{"compound": "RbKTe", "space_group": "#129", "method": "Boltzmann equation in r2SCAN+rVV10", "r2SCAN BTE coherent share of κ_lat at 300 K [%]": 8.00, "ratio of κL in the most conductive direction to that in the least conductive at 300 K (Boltzmann transport, r²SCAN)": 1.26, "κ_lat along the lowest-conductivity axis (T = 300 K, BTE, r²SCAN) [W m-1 K-1]": 0.73, "r2SCAN BTE mode-averaged phonon linewidth normalized by frequency at 300 K [%]": 4.40, "lattice thermal conductivity (κxx + κyy + κzz)/3 at 300 K (r2SCAN, BTE) [W m-1 K-1]": 0.86}
{"compound": "ordered Cd₀.₂₅Zn₀.₇₅O", "space_group": "#156", "method": "Boltzmann equation in r2SCAN", "r2SCAN BTE coherent share of κ_lat at 300 K [%]": 1.00, "ratio of κL in the most conductive direction to that in the least conductive at 300 K (Boltzmann transport, r²SCAN)": 2.14, "κ_lat along the lowest-conductivity axis (T = 300 K, BTE, r²SCAN) [W m-1 K-1]": 7.17, "r2SCAN BTE mode-averaged phonon linewidth normalized by frequency at 300 K [%]": 1.20, "mean phonon thermal conductivity at 300 K calculated with the r2SCAN functional [W m-1 K-1]": 12.61}
{"compound": "CaBi₂O₄", "space_group": "#12", "method": "Boltzmann equation in r2SCAN+rVV10", "r2SCAN BTE coherent share of κ_lat at 300 K [%]": 6.85, "ratio of κL in the most conductive direction to that in the least conductive at 300 K (Boltzmann transport, r²SCAN)": 2.32, "κ_lat along the lowest-conductivity axis (T = 300 K, BTE, r²SCAN) [W m-1 K-1]": 2.75, "r2SCAN BTE mode-averaged phonon linewidth normalized by frequency at 300 K [%]": 3.24, "lattice thermal conductivity (κxx + κyy + κzz)/3 at 300 K (r2SCAN, BTE) [W m-1 K-1]": 4.13, "average lattice thermal conductivity at 300 K for a grain size of 20 nm (r2SCAN+rVV10) [W m-1 K-1]": 2.29}
{"compound": "CuIn₃Sb₂Te₂", "space_group": "#115", "method": "Boltzmann equation in r2SCAN+rVV10", "r2SCAN BTE coherent share of κ_lat at 300 K [%]": 1.07, "ratio of κL in the most conductive direction to that in the least conductive at 300 K (Boltzmann transport, r²SCAN)": 1.29, "κ_lat along the lowest-conductivity axis (T = 300 K, BTE, r²SCAN) [W m-1 K-1]": 5.83, "r2SCAN BTE mode-averaged phonon linewidth normalized by frequency at 300 K [%]": 1.36, "mean phonon thermal conductivity κph at 300 K calculated using r2SCAN with van der Waals corrections [W m-1 K-1]": 6.97}
{"compound": "BiTiRuO6", "space_group": "P312", "method": "Boltzmann equation in r2SCAN", "r2SCAN BTE coherent share of κ_lat at 300 K [%]": 15.33, "r2SCAN BTE mode-averaged phonon linewidth normalized by frequency at 300 K [%]": 3.49}
{"compound": "BiZrRuO₆", "space_group": "#149", "method": "Boltzmann equation in r2SCAN", "r2SCAN BTE coherent share of κ_lat at 300 K [%]": 16.93, "r2SCAN BTE mode-averaged phonon linewidth normalized by frequency at 300 K [%]": 3.17}
{"compound": "monoclinic ScOF", "method": "Boltzmann equation in r2SCAN", "r2SCAN BTE coherent share of κ_lat at 300 K [%]": 6.96, "κL,max/κL,min (r2SCAN, 300 K)": 1.45, "lowest directional κL at 300 K (r2SCAN) [W m-1 K-1]": 6.48, "r2SCAN average phonon linewidth-to-frequency ratio at 300 K [%]": 1.9, "lattice thermal conductivity (κxx + κyy + κzz)/3 at 300 K (r2SCAN, BTE) [W m-1 K-1]": 8.02}
{"compound": "TlBSe₃", "space_group": "#9", "method": "Boltzmann equation in r2SCAN+rVV10", "r2SCAN BTE coherent share of κ_lat at 300 K [%]": 31.98, "ratio of κL in the most conductive direction to that in the least conductive at 300 K (Boltzmann transport, r²SCAN)": 3.15, "κ_lat along the lowest-conductivity axis (T = 300 K, BTE, r²SCAN) [W m-1 K-1]": 0.21, "r2SCAN BTE mode-averaged phonon linewidth normalized by frequency at 300 K [%]": 6.96, "lattice thermal conductivity (κxx + κyy + κzz)/3 at 300 K (r2SCAN, BTE) [W m-1 K-1]": 0.37}
{"compound": "BaAl₁₂O₁₉", "space_group": "#186", "method": "Boltzmann equation in r2SCAN", "r2SCAN BTE coherent share of κ_lat at 300 K [%]": 12.40, "r2SCAN BTE mode-averaged phonon linewidth normalized by frequency at 300 K [%]": 1.03}
{"compound": "VO2(B)", "space_group": "C2/m", "method": "Boltzmann equation in r2SCAN", "r2SCAN BTE coherent share of κ_lat at 300 K [%]": 6.17, "r2SCAN average phonon linewidth-to-frequency ratio at 300 K [%]": 2.2}
{"compound": "CdI2-type SnSe₂", "measured": "thermal conductivity 6.9 W/(m K) (single crystal, in the basal plane, 300 K, laser flash)", "method": "Boltzmann equation in r2SCAN+rVV10", "r2SCAN BTE coherent share of κ_lat at 300 K [%]": 1.07, "ratio of κL in the most conductive direction to that in the least conductive at 300 K (Boltzmann transport, r²SCAN)": 6.48, "κ_lat along the lowest-conductivity axis (T = 300 K, BTE, r²SCAN) [W m-1 K-1]": 1.49, "r2SCAN BTE mode-averaged phonon linewidth normalized by frequency at 300 K [%]": 1.54, "lattice thermal conductivity (κxx + κyy + κzz)/3 at 300 K (r2SCAN, BTE) [W m-1 K-1]": 6.95}
{"compound": "Sr₄OF₆", "space_group": "#137", "method": "Boltzmann equation in r2SCAN", "r2SCAN BTE coherent share of κ_lat at 300 K [%]": 8.08, "ratio of κL in the most conductive direction to that in the least conductive at 300 K (Boltzmann transport, r²SCAN)": 1.07, "κ_lat along the lowest-conductivity axis (T = 300 K, BTE, r²SCAN) [W m-1 K-1]": 4.93, "r2SCAN BTE mode-averaged phonon linewidth normalized by frequency at 300 K [%]": 2.44, "mean phonon thermal conductivity at 300 K calculated with the r2SCAN functional [W m-1 K-1]": 5.18}
{"compound": "GaTaO₄", "space_group": "#12", "method": "Boltzmann equation in r2SCAN", "r2SCAN BTE coherent share of κ_lat at 300 K [%]": 4.70, "ratio of κL in the most conductive direction to that in the least conductive at 300 K (Boltzmann transport, r²SCAN)": 1.63, "κ_lat along the lowest-conductivity axis (T = 300 K, BTE, r²SCAN) [W m-1 K-1]": 7.09, "r2SCAN BTE mode-averaged phonon linewidth normalized by frequency at 300 K [%]": 2.32, "mean phonon thermal conductivity at 300 K calculated with the r2SCAN functional [W m-1 K-1]": 9.02}
{"compound": "GeSiO4", "space_group": "I-4", "method": "Boltzmann equation in r2SCAN", "r2SCAN BTE coherent share of κ_lat at 300 K [%]": 2.00, "ratio of κL in the most conductive direction to that in the least conductive at 300 K (Boltzmann transport, r²SCAN)": 1.47, "κ_lat along the lowest-conductivity axis (T = 300 K, BTE, r²SCAN) [W m-1 K-1]": 8.99, "r2SCAN BTE mode-averaged phonon linewidth normalized by frequency at 300 K [%]": 1.70, "mean phonon thermal conductivity at 300 K calculated with the r2SCAN functional [W m-1 K-1]": 11.78}
{"compound": "ZnSc2S4", "space_group": "Fd-3m", "method": "Boltzmann equation in r2SCAN", "r2SCAN BTE coherent share of κ_lat at 300 K [%]": 3.77, "ratio of κL in the most conductive direction to that in the least conductive at 300 K (Boltzmann transport, r²SCAN)": 1.00, "κ_lat along the lowest-conductivity axis (T = 300 K, BTE, r²SCAN) [W m-1 K-1]": 8.98, "r2SCAN BTE mode-averaged phonon linewidth normalized by frequency at 300 K [%]": 1.53, "lattice thermal conductivity (κxx + κyy + κzz)/3 at 300 K (r2SCAN, BTE) [W m-1 K-1]": 8.98, "isotropically averaged lattice contribution to the thermal conductivity for a crystallite size of 20 nm at 300 K (DFT, r2SCAN) [W m-1 K-1]": 2.36}
{"compound": "AgZnInTe₃", "space_group": "#8", "method": "Boltzmann equation in r2SCAN+rVV10", "r2SCAN BTE coherent share of κ_lat at 300 K [%]": 2.86, "ratio of κL in the most conductive direction to that in the least conductive at 300 K (Boltzmann transport, r²SCAN)": 1.25, "κ_lat along the lowest-conductivity axis (T = 300 K, BTE, r²SCAN) [W m-1 K-1]": 2.16, "r2SCAN BTE mode-averaged phonon linewidth normalized by frequency at 300 K [%]": 2.89, "lattice thermal conductivity (κxx + κyy + κzz)/3 at 300 K (r2SCAN, BTE) [W m-1 K-1]": 2.40}
{"compound": "Ag2ZnGeTe4", "space_group": "I-4", "method": "Boltzmann equation in r2SCAN+rVV10", "r2SCAN BTE coherent share of κ_lat at 300 K [%]": 7.18, "ratio of κL in the most conductive direction to that in the least conductive at 300 K (Boltzmann transport, r²SCAN)": 1.05, "κ_lat along the lowest-conductivity axis (T = 300 K, BTE, r²SCAN) [W m-1 K-1]": 1.21, "r2SCAN BTE mode-averaged phonon linewidth normalized by frequency at 300 K [%]": 3.96, "lattice thermal conductivity (κxx + κyy + κzz)/3 at 300 K (r2SCAN, BTE) [W m-1 K-1]": 1.26}
{"compound": "LuMoO₄", "space_group": "#15", "method": "Boltzmann equation in r2SCAN", "r2SCAN BTE coherent share of κ_lat at 300 K [%]": 5.73, "r2SCAN BTE mode-averaged phonon linewidth normalized by frequency at 300 K [%]": 2.20}
{"compound": "MgHg3S4", "space_group": "P-43m", "method": "Boltzmann equation in r2SCAN", "r2SCAN BTE coherent share of κ_lat at 300 K [%]": 27.14, "ratio of κL in the most conductive direction to that in the least conductive at 300 K (Boltzmann transport, r²SCAN)": 1.00, "κ_lat along the lowest-conductivity axis (T = 300 K, BTE, r²SCAN) [W m-1 K-1]": 0.63, "r2SCAN BTE mode-averaged phonon linewidth normalized by frequency at 300 K [%]": 7.23, "mean phonon thermal conductivity at 300 K calculated with the r2SCAN functional [W m-1 K-1]": 0.635}
{"compound": "CuBe₂GaTe₄", "space_group": "#121", "method": "Boltzmann equation in r2SCAN+rVV10", "r2SCAN BTE coherent share of κ_lat at 300 K [%]": 0.32, "maximum-to-minimum directional phonon thermal conductivity ratio at 300 K from vdW-corrected r²SCAN": 1.19, "minimum over directions of the lattice thermal conductivity (LTC) at 300 K using r²SCAN with a dispersion correction [W m-1 K-1]": 18.94, "mean relative phonon linewidth at 300 K (dispersion-corrected r2SCAN) [%]": 0.6, "lattice thermal conductivity (κxx + κyy + κzz)/3 at 300 K (r2SCAN, BTE) [W m-1 K-1]": 21.37}
{"compound": "Na₂SiO₃", "space_group": "#36", "method": "Boltzmann equation in r2SCAN", "r2SCAN BTE coherent share of κ_lat at 300 K [%]": 7.34, "ratio of κL in the most conductive direction to that in the least conductive at 300 K (Boltzmann transport, r²SCAN)": 1.62, "κ_lat along the lowest-conductivity axis (T = 300 K, BTE, r²SCAN) [W m-1 K-1]": 4.62, "r2SCAN BTE mode-averaged phonon linewidth normalized by frequency at 300 K [%]": 2.64, "lattice thermal conductivity (κxx + κyy + κzz)/3 at 300 K (r2SCAN, BTE) [W m-1 K-1]": 5.67}
{"compound": "CuCd₂InS₄", "space_group": "#121", "method": "Boltzmann equation in r2SCAN", "r2SCAN BTE coherent share of κ_lat at 300 K [%]": 1.67, "ratio of κL in the most conductive direction to that in the least conductive at 300 K (Boltzmann transport, r²SCAN)": 1.01, "κ_lat along the lowest-conductivity axis (T = 300 K, BTE, r²SCAN) [W m-1 K-1]": 7.77, "r2SCAN BTE mode-averaged phonon linewidth normalized by frequency at 300 K [%]": 1.90, "lattice thermal conductivity (κxx + κyy + κzz)/3 at 300 K (r2SCAN, BTE) [W m-1 K-1]": 7.84, "isotropically averaged lattice contribution to the thermal conductivity for a crystallite size of 20 nm at 300 K (DFT, r2SCAN) [W m-1 K-1]": 1.69}
{"compound": "TmSbO₄", "space_group": "#2", "method": "Boltzmann equation in r2SCAN", "r2SCAN BTE coherent share of κ_lat at 300 K [%]": 7.28, "ratio of κL in the most conductive direction to that in the least conductive at 300 K (Boltzmann transport, r²SCAN)": 1.48, "lowest directional κL at 300 K (r2SCAN) [W m-1 K-1]": 3.67, "r2SCAN BTE mode-averaged phonon linewidth normalized by frequency at 300 K [%]": 1.46, "lattice thermal conductivity (κxx + κyy + κzz)/3 at 300 K (r2SCAN, BTE) [W m-1 K-1]": 4.68}
{"compound": "Cd₂Ge₂As₃P", "space_group": "#5", "method": "Boltzmann equation in r2SCAN", "r2SCAN BTE coherent share of κ_lat at 300 K [%]": 0.81, "ratio of κL in the most conductive direction to that in the least conductive at 300 K (Boltzmann transport, r²SCAN)": 1.04, "κ_lat along the lowest-conductivity axis (T = 300 K, BTE, r²SCAN) [W m-1 K-1]": 7.03, "r2SCAN average phonon linewidth-to-frequency ratio at 300 K [%]": 1.2, "mean phonon thermal conductivity at 300 K calculated with the r2SCAN functional [W m-1 K-1]": 7.2}
{"compound": "B3 ZnO", "measured": "ZnO (P63mc): thermal conductivity 60 W/(m K) (ceramic, 298 K, 0.5% porosity)", "method": "Boltzmann equation in r2SCAN", "r2SCAN BTE coherent share of κ_lat at 300 K [%]": 0.50, "ratio of κL in the most conductive direction to that in the least conductive at 300 K (Boltzmann transport, r²SCAN)": 1.00, "lowest directional κL at 300 K (r2SCAN) [W m-1 K-1]": 53.0, "r2SCAN BTE mode-averaged phonon linewidth normalized by frequency at 300 K [%]": 0.72, "lattice thermal conductivity (κxx + κyy + κzz)/3 at 300 K (r2SCAN, BTE) [W m-1 K-1]": 52.96}
{"compound": "ordered ZnSe₀.₂₅S₀.₇₅", "space_group": "#215", "method": "Boltzmann equation in r2SCAN+rVV10", "r2SCAN BTE coherent share of κ_lat at 300 K [%]": 1.09, "ratio of κL in the most conductive direction to that in the least conductive at 300 K (Boltzmann transport, r²SCAN)": 1.00, "κ_lat along the lowest-conductivity axis (T = 300 K, BTE, r²SCAN) [W m-1 K-1]": 21.72, "r2SCAN BTE mode-averaged phonon linewidth normalized by frequency at 300 K [%]": 1.37, "mean phonon thermal conductivity κph at 300 K calculated using r2SCAN with van der Waals corrections [W m-1 K-1]": 21.7}
{"compound": "MgZn₂BeO₄", "space_group": "#121", "method": "Boltzmann equation in r2SCAN", "r2SCAN BTE coherent share of κ_lat at 300 K [%]": 1.00, "ratio of κL in the most conductive direction to that in the least conductive at 300 K (Boltzmann transport, r²SCAN)": 1.15, "κ_lat along the lowest-conductivity axis (T = 300 K, BTE, r²SCAN) [W m-1 K-1]": 26.19, "r2SCAN BTE mode-averaged phonon linewidth normalized by frequency at 300 K [%]": 0.70, "mean phonon thermal conductivity at 300 K calculated with the r2SCAN functional [W m-1 K-1]": 28.8}
{"compound": "AgCuIn₂Te₂Se₂", "space_group": "#5", "method": "Boltzmann equation in r2SCAN+rVV10", "r2SCAN BTE coherent share of κ_lat at 300 K [%]": 4.54, "maximum-to-minimum directional phonon thermal conductivity ratio at 300 K from vdW-corrected r²SCAN": 1.28, "minimum over directions of the lattice thermal conductivity (LTC) at 300 K using r²SCAN with a dispersion correction [W m-1 K-1]": 1.82, "mean relative phonon linewidth at 300 K (dispersion-corrected r2SCAN) [%]": 3.5, "lattice thermal conductivity (κxx + κyy + κzz)/3 at 300 K (r2SCAN, BTE) [W m-1 K-1]": 2.08}
{"compound": "Sr₃Si₂As₄", "space_group": "#15", "method": "Boltzmann equation in r2SCAN", "r2SCAN BTE coherent share of κ_lat at 300 K [%]": 6.00, "ratio of κL in the most conductive direction to that in the least conductive at 300 K (Boltzmann transport, r²SCAN)": 1.44, "κ_lat along the lowest-conductivity axis (T = 300 K, BTE, r²SCAN) [W m-1 K-1]": 2.66, "r2SCAN BTE mode-averaged phonon linewidth normalized by frequency at 300 K [%]": 1.00, "mean phonon thermal conductivity at 300 K calculated with the r2SCAN functional [W m-1 K-1]": 3.2}
{"compound": "In6TeO12", "space_group": "R-3", "method": "Boltzmann equation in r2SCAN", "r2SCAN BTE coherent share of κ_lat at 300 K [%]": 10.00, "ratio of κL in the most conductive direction to that in the least conductive at 300 K (Boltzmann transport, r²SCAN)": 1.31, "κ_lat along the lowest-conductivity axis (T = 300 K, BTE, r²SCAN) [W m-1 K-1]": 4.74, "r2SCAN BTE mode-averaged phonon linewidth normalized by frequency at 300 K [%]": 2.40, "lattice thermal conductivity (κxx + κyy + κzz)/3 at 300 K (r2SCAN, BTE) [W m-1 K-1]": 5.23, "isotropically averaged lattice contribution to the thermal conductivity for a crystallite size of 20 nm at 300 K (DFT, r2SCAN) [W m-1 K-1]": 2.05}
{"compound": "InSb3Se6", "space_group": "P21/m", "method": "Boltzmann equation in r2SCAN+rVV10", "r2SCAN BTE coherent share of κ_lat at 300 K [%]": 17.15, "r2SCAN BTE mode-averaged phonon linewidth normalized by frequency at 300 K [%]": 4.16, "lattice thermal conductivity (κxx + κyy + κzz)/3 at 300 K (r2SCAN, BTE) [W m-1 K-1]": 1.04, "average lattice thermal conductivity at 300 K for a grain size of 20 nm (r2SCAN+rVV10) [W m-1 K-1]": 0.663}
{"compound": "CuGaGeTe₄", "space_group": "#82", "method": "Boltzmann equation in r2SCAN", "r2SCAN BTE coherent share of κ_lat at 300 K [%]": 0.89, "ratio of κL in the most conductive direction to that in the least conductive at 300 K (Boltzmann transport, r²SCAN)": 1.01, "κ_lat along the lowest-conductivity axis (T = 300 K, BTE, r²SCAN) [W m-1 K-1]": 4.91, "r2SCAN BTE mode-averaged phonon linewidth normalized by frequency at 300 K [%]": 1.37, "lattice thermal conductivity (κxx + κyy + κzz)/3 at 300 K (r2SCAN, BTE) [W m-1 K-1]": 4.94}